Within WC, the strontium gallium silicide SrGaSi (P-6m2) is found to have a density of states within about 0.4 eV of the Fermi level of 0.372 states/eV per atom. Within MACE-MPA-0 (machine-learned potential), the lithium cadmium tin bromide Li2CdSnBr6 (R3) is found to have a lowest optical phonon at the zone centre (negative if imaginary) of 44.73 cm⁻¹. rosiaite-type SrSb2O6 was studied in DFT-r2SCAN, where its lattice constant a equals 5.292 Å, its lattice constant c equals 5.401 Å, its density equals 5.415 g/cm³, its mean distance to the nearest neighbour equals 2.058 Å and its mean distance from Sb to its 6 nearest neighbours equals 1.996 Å. Measurements on SrSb2O6 (P-31m) find a = 5.272, c = 5.366 Å. α-quartz SiO2 (P3221) (+2% biaxial strain in the (0001) plane, other dimensions held) was studied in PET-OMAD-S (machine-learned potential), where its energy relative to the unstrained cell equals 2.690 meV/atom and its mean in-plane stress, positive in tension equals 1.575 GPa.